crystal, space group, observed, theory, remark, result
CaFe16Ge7O32, Cm, -, r2SCAN+U, the magnetic order is undecided, largest atomic moment 3.86 μB; magnetisation 0.00 T; size of the spin polarisation at Fermi level 0.00 %; lead of parallel spins over the best other order -12 meV per magnetic atom
GdFeSb17As5S36, P1, -, r2SCAN+rVV10, the magnetic order is undecided, largest atomic moment 6.97 μB; magnetisation 0.02 T; lead of parallel spins over the best other order -5 meV per magnetic atom
K6Ir2O9, Pmmn, -, r2SCANh, -, largest atomic moment 0.67 μB; magnetisation 0.00 T; lead of parallel spins over the best other order -3 meV per magnetic atom
MnPO4, Cmcm, -, r2SCAN+U, the magnetic order is undecided, largest atomic moment 3.31 μB; magnetisation 0.72 T; size of the spin polarisation at Fermi level 100 %; lead of parallel spins over the best other order 1 meV per magnetic atom
Ni5Cu10C2, P-3m1, -, r2SCAN, the magnetic order is undecided, largest atomic moment 0.81 μB; magnetisation 0.06 T; size of the spin polarisation at Fermi level 11 %; lead of parallel spins over the best other order 0.0 meV per magnetic atom
Ni16USi7O32, P-43m, -, r2SCAN+U, the magnetic order is undecided, largest atomic moment 1.71 μB; magnetisation 0.04 T; lead of parallel spins over the best other order -1 meV per magnetic atom
Ba2LaReO6, I4/m, -, r2SCAN, -, largest atomic moment 0.85 μB; magnetisation 0.00 T; size of the spin polarisation at Fermi level 0.00 %; lead of parallel spins over the best other order -18 meV per magnetic atom
hexagonal Fe3Sn, -, "ordered moment = 2.2 μB (for Fe, saturation magnetisation), saturation magnetisation = 1.48 T (300 K)", r2SCAN, -, largest atomic moment 2.78 μB; magnetisation 1.64 T; size of the spin polarisation at Fermi level 31 %; lead of parallel spins over the best other order 49 meV per magnetic atom
Cs3GdF6, Ia-3, -, r2SCAN+rVV10, the magnetic order is undecided, largest atomic moment 6.84 μB; magnetisation 0.32 T; lead of parallel spins over the best other order 0.0 meV per magnetic atom
Ti3O4, C2/m, -, r2SCAN+U, -, largest atomic moment 0.92 μB; magnetisation 0.00 T; lead of parallel spins over the best other order -124 meV per magnetic atom
TlAg6V5F36, C2/m, -, r2SCAN, the magnetic order is undecided, largest atomic moment 0.51 μB; magnetisation 0.03 T
ThMn7Pt24, P4/mmm, -, r2SCAN, the magnetic order is undecided, largest atomic moment 4.11 μB; magnetisation 0.09 T; size of the spin polarisation at Fermi level 5 %; lead of parallel spins over the best other order -68 meV per magnetic atom
KSrPtIrO6, P2_1/m, -, r2SCAN, -, largest atomic moment 0.68 μB; magnetisation 0.00 T; lead of parallel spins over the best other order -18 meV per magnetic atom
Co2ZrGe, Pnma, -, r2SCAN, -, largest atomic moment 1.26 μB; magnetisation 0.00 T; size of the spin polarisation at Fermi level 0.00 %; lead of parallel spins over the best other order -48 meV per magnetic atom
L21 Ir2MnGa, -, -, r2SCAN, -, largest atomic moment 3.74 μB; magnetisation 0.00 T; size of the spin polarisation at Fermi level 0.00 %; lead of parallel spins over the best other order -40 meV per magnetic atom
CrTi16V7O40, P1, -, r2SCAN+U, the magnetic order is undecided, largest atomic moment 2.44 μB; magnetisation 0.09 T; lead of parallel spins over the best other order -7 meV per magnetic atom
Ag3V4S8, Cm, -, r2SCAN, -, largest atomic moment 1.57 μB; magnetisation 0.29 T
Cs2Co3Sb3, P6_3/mcm, -, r2SCAN+rVV10, -, largest atomic moment 1.72 μB; magnetisation 0.00 T; size of the spin polarisation at Fermi level 0.00 %; lead of parallel spins over the best other order -141 meV per magnetic atom
Ba16Y7CuMo8O48, I4mm, -, r2SCAN+U, the magnetic order is undecided, largest atomic moment 0.51 μB; magnetisation 0.00 T; lead of parallel spins over the best other order 0.0 meV per magnetic atom
Pd2Sc23Ga7O48, P1, -, HSE06, -, largest atomic moment 1.31 μB; magnetisation 0.03 T
Mg10Mn3O16, C2/m, -, r2SCAN+U, -, largest atomic moment 2.60 μB; magnetisation 0.00 T; lead of parallel spins over the best other order -2 meV per magnetic atom
EuZn7Ni8(CN)32, I222, -, r2SCAN, the magnetic order is undecided, largest atomic moment 6.60 μB; magnetisation 0.06 T; lead of parallel spins over the best other order 0.0 meV per magnetic atom
Y5Pd2Au, I4/mcm, -, r2SCAN, the magnetic order is undecided, largest atomic moment 0.06 μB; magnetisation 0.04 T; size of the spin polarisation at Fermi level 2 %; lead of parallel spins over the best other order 4 meV per magnetic atom
Ca15Rh(O2)16, I4/mmm, -, PBE0, the magnetic order is undecided, largest atomic moment 2.17 μB; magnetisation 0.06 T